crystal & symmetry & case & theory & atomic volume [Å³/atom] & experiment \\
\hline
BN & F-43m & +2.4% biaxial strain in the (110) plane & PBEsol & 6.1 & unstrained BN (F-43m): volume 5.91 Å³/atom (diffraction) \\